DFT results

formula & symmetry & case & functional & result & observed \\
\hline
ScIr$_{3}$B & No. 221 & - & r2SCAN & crystal density 15.05 g cm⁻³; signed distance to the hull of all other phases (positive above) 92 meV atom⁻¹; cohesive energy 7.02 eV/atom; DOS at E$_{F}$ 0.42 per eV per atom & - \\
CsZn2F5 & Fdd2 & - & PBE & crystal density 4.03 g cm⁻³; signed distance to the hull of all other phases (positive above) 25 meV atom⁻¹; cohesive energy 3.50 eV/atom & - \\
LiCuS & No. 216 & - & r2SCAN & crystal density 4.02 g cm⁻³; signed distance to the hull of all other phases (positive above) 28 meV atom⁻¹; cohesive energy 3.64 eV/atom & - \\
CdVF$_{6}$ & No. 148 & - & r²SCAN+U & crystal density 4.19 g cm⁻³; signed distance to the hull of all other phases (positive above) -20 meV atom⁻¹ & - \\
NaMn$_{2}$CuAs$_{2}$ & No. 109 & - & r2SCAN & crystal density 5.07 g cm⁻³; cohesive energy 3.32 eV/atom & - \\
Ba$_{2}$TbNbO$_{6}$ & No. 87 & - & r2SCAN & crystal density 6.80 g cm⁻³; signed distance to the hull of all other phases (positive above) -64 meV atom⁻¹ & - \\
LiCaF$_{3}$ & No. 62 & without spin polarization & PBE & crystal density 2.61 g cm⁻³; cohesive energy 4.88 eV/atom & - \\
CsTlY$_{2}$Te$_{4}$ & No. 10 & - & r²SCAN+rVV10 & crystal density 5.80 g cm⁻³; signed distance to the hull of all other phases (positive above) 16 meV atom⁻¹; cohesive energy 4.17 eV/atom & - \\
europium oxyhydroxide & No. 11 & - & r²SCAN+rVV10 & crystal density 6.58 g cm⁻³; signed distance to the hull of all other phases (positive above) -29 meV atom⁻¹; cohesive energy 5.07 eV/atom & - \\
Y$_{8}$Co$_{2}$Zn$_{7}$ & No. 10 & - & r2SCAN & crystal density 5.80 g cm⁻³; cohesive energy 3.39 eV/atom; DOS at E$_{F}$ 0.66 per eV per atom & - \\
LiNbIrIn & No. 216 & - & r2SCAN & crystal density 10.65 g cm⁻³; cohesive energy 4.91 eV/atom & - \\
AuAlTe$_{2}$ & No. 122 & - & r²SCAN+rVV10 & crystal density 6.73 g cm⁻³; signed distance to the hull of all other phases (positive above) 46 meV atom⁻¹; cohesive energy 3.44 eV/atom & - \\
MoTe2 & P-3m1 & no spin & r²SCAN+D4 & crystal density 7.35 g cm⁻³; DOS at E$_{F}$ 0.436 per eV per atom & MoTe2 (hexagonal, P63/mmc): density = 7.7 g/cm³ (298 K) \\
digallium pentatelluride & No. 87 & - & PBE & crystal density 5.49 g cm⁻³; signed distance to the hull of all other phases (positive above) 6 meV atom⁻¹; cohesive energy 2.71 eV/atom & density = 5.85 g/cm³ (tetragonal, single crystal, directly measured density) \\
KLaGeS$_{4}$ & No. 4 & - & r2SCAN & crystal density 3.31 g cm⁻³; signed distance to the hull of all other phases (positive above) -35 meV atom⁻¹; cohesive energy 4.45 eV/atom & - \\
KLa$_{2}$Cl$_{5}$ & No. 140 & - & r2SCAN & crystal density 3.73 g cm⁻³; signed distance to the hull of all other phases (positive above) 79 meV atom⁻¹; cohesive energy 4.27 eV/atom & - \\
ScNbS$_{2}$ & No. 194 & - & r2SCAN & crystal density 5.10 g cm⁻³; cohesive energy 5.61 eV/atom; DOS at E$_{F}$ 0.42 per eV per atom & - \\
MgZrS$_{2}$ & No. 194 & - & r2SCAN & crystal density 4.21 g cm⁻³; signed distance to the hull of all other phases (positive above) 75 meV atom⁻¹; cohesive energy 5.02 eV/atom & - \\
TiMn$_{5}$Ga$_{3}$Sn & No. 8 & - & r²SCAN+rVV10 & crystal density 7.12 g cm⁻³; cohesive energy 3.70 eV/atom; DOS at E$_{F}$ 0.37 per eV per atom & - \\
NbVCo$_{4}$Zn$_{2}$ & No. 123 & - & r2SCAN & crystal density 8.60 g cm⁻³; signed distance to the hull of all other phases (positive above) 8 meV atom⁻¹; cohesive energy 4.28 eV/atom; DOS at E$_{F}$ 0.32 per eV per atom & - \\
Cs$_{2}$FeO$_{3}$ & No. 15 & - & r²SCAN+U & crystal density 5.27 g cm⁻³; signed distance to the hull of all other phases (positive above) 53 meV atom⁻¹ & - \\
seleninyl bromide & No. 19 & - & r²SCAN+D4 & crystal density 3.90 g cm⁻³; signed distance to the hull of all other phases (positive above) 35 meV atom⁻¹ & SeOBr2 (phase not stated): density = 3.5 g/cm³ \\
Sc$_{2}$ZrOs$_{2}$Cd & No. 123 & - & r2SCAN & crystal density 10.00 g cm⁻³; cohesive energy 5.70 eV/atom; DOS at E$_{F}$ 0.40 per eV per atom & - \\
BN & Imm2 & - & r2SCAN & crystal density 1.28 g cm⁻³; signed distance to the hull of all other phases (positive above) 84 meV atom⁻¹; cohesive energy 6.79 eV/atom & BN (F-43m): cohesive energy = 6.76 eV per atom (with the zero-point energy taken out); BN (zincblende, F-43m): density = 3.45 g/cm³ (298 K) \\